DFT results

When rhombohedral GaInNSb (R3m) is calculated with MACE-MPA-0 (machine-learned potential), the lowest optical phonon frequency at Γ (imaginary shown as negative) is 59.69 cm^-1.
We ran GLLB-SC on rock-salt sodium bromide (Fm-3m) (+1% biaxial strain in the (111) plane) and found that its calculated minimum direct energy gap is 7.783 eV. When unstrained NaBr (Fm-3m) is measured, the band gap is 7.1 eV.